[vdW-DF-C09] α-PtO2 [P-3m1], sheet, 1 layer: conduction band minimum below the vacuum level = 5.51 eV
[HSE06] AgCu2Cl3 [#119], (100) surface plane, 7.5 Å thick film: conduction band minimum below the vacuum level = 4.05 eV
[PBEsol] MnNiCl4, sheet: conduction band minimum below the vacuum level = 5.60 eV
[HSEsol] TiSiC2 [#156], (11-20) surface plane, 8.1 Å thick film: conduction band minimum below the vacuum level = 3.00 eV
[LDA] GeSi2N4 [P21/m], (010) surface, 4.4 Å film: conduction band minimum below the vacuum level = 5.50 eV
[LDA] 3R-molybdenum(IV) telluride, sheet, 3-layer stack (remark: doubtful): conduction band minimum below the vacuum level = 4.15 eV; vs measured: MoTe2 (P63/mmc): electron affinity = 4.14 eV (film, 5.6 nm, UPS valence edge combined with the Tauc gap)
[PBEsol] Si2Ge2H, sheet, outermost H replaced by Cl: conduction band minimum below the vacuum level = 5.33 eV
[RPBE] tin difluoride [#92], (001) surface plane, 6.4 Å thick film: conduction band minimum below the vacuum level = 2.57 eV
[LDA] ordered Sn0.5Ge0.5Se [#26], sheet, 3-layer stack (remark: doubtful): conduction band minimum below the vacuum level = 4.59 eV
[PBE+D3(BJ)] In2Ga2SSe3 [Cm], sheet, 2 layers (remark: doubtful): conduction band minimum below the vacuum level = 4.34 eV
[HSE06+D3(BJ)] aluminium arsenide, (110) film, thickness ≈ 10 Å, P substituted for the outermost As: conduction band minimum below the vacuum level = 4.42 eV
[PBEsol] sodium lanthanum oxide, (110) film, thickness ≈ 8 Å, Lu substituted for the outermost La: conduction band minimum below the vacuum level = 2.28 eV
[WC] wurtzite aluminum monophosphide, (11-20) surface plane, 5.8 Å thick film: conduction band minimum below the vacuum level = 4.57 eV
[PBEsol] Na2PtH6 [#225], (110) surface plane, 5.1 Å thick film: conduction band minimum below the vacuum level = 2.02 eV
[PBE+D3(BJ)] In3GaSe4 [Pm], sheet, 2 layers (remark: doubtful): conduction band minimum below the vacuum level = 4.44 eV
[LDA] ordered Hf0.5Zr0.5SSe [#8], sheet, 2-layer stack: conduction band minimum below the vacuum level = 5.54 eV
[PBE] tetragonal zirconium(IV) oxide, (100) surface plane, 9.0 Å thick film: conduction band minimum below the vacuum level = 2.06 eV; vs measured: ZrO2 (phase not stated): electron affinity = 2.4 eV
[PBE] zinc blende mercury(II) telluride, (110) surface plane, 9.2 Å thick film: conduction band minimum below the vacuum level = 4.21 eV; vs measured: HgTe (F-43m): electron affinity = 5.5 eV
[rev-vdW-DF2] Sc2InN3 [#71], (001) surface plane, 19.4 Å thick film: conduction band minimum below the vacuum level = 3.57 eV
[PBEsol] Ga2AlAs2Sb [#156], (11-20) surface plane, 8.4 Å thick film: conduction band minimum below the vacuum level = 4.05 eV
[HSE06@PBE] alpha-quartz GeO2 [P3221], (0001) surface, 7.7 Å film: conduction band minimum below the vacuum level = 5.32 eV
[PBEsol] common salt, (001) film, thickness ≈ 14 Å, Ag substituted for the outermost Na: conduction band minimum below the vacuum level = 4.21 eV
[PBEsol] Ga3AlIn2N6 [P31m], (10-10) surface, 4.9 Å film: conduction band minimum below the vacuum level = 4.45 eV
[LDA] BeSnP2, (110) film, approximately 10 Å thick, indexed in the ordered unit cell, with As on the outermost P sites: conduction band minimum below the vacuum level = 4.79 eV
[PBEsol+D3(BJ)] HgPbSTe [#160], (11-20) surface plane, 9.6 Å thick film: conduction band minimum below the vacuum level = 3.69 eV
[PBE] zinc blende cadmium monosulfide [#216], (110) surface plane, 8.4 Å thick film: conduction band minimum below the vacuum level = 4.35 eV; vs measured: CdS (P63mc): electron affinity = 4.8 eV (single crystal, photoemission)
[PBE+D3] α-quartz silicon(IV) oxide, (0001) surface plane, 9.1 Å thick film: conduction band minimum below the vacuum level = 4.55 eV; vs measured: SiO2 (amorphous): electron affinity = 0.9 eV (300 K, approximate)
[RPBE] InCu3O2 [#166], (0001) surface plane, 13.0 Å thick film: conduction band minimum below the vacuum level = 3.78 eV
[HSEsol] SnPtSe4 [#12], sheet, 2-layer stack: conduction band minimum below the vacuum level = 4.78 eV
[HSE06+D3(BJ)] In2GaSb2As [Cm], (010) surface, 9.0 Å film: conduction band minimum below the vacuum level = 3.67 eV
[PBEsol] MgHf2O5 [Cmcm], (001) surface, 15.5 Å film: conduction band minimum below the vacuum level = 1.75 eV
[r2SCAN+D4] indium(II) sulfide [#194], sheet, 2-layer stack: conduction band minimum below the vacuum level = 4.54 eV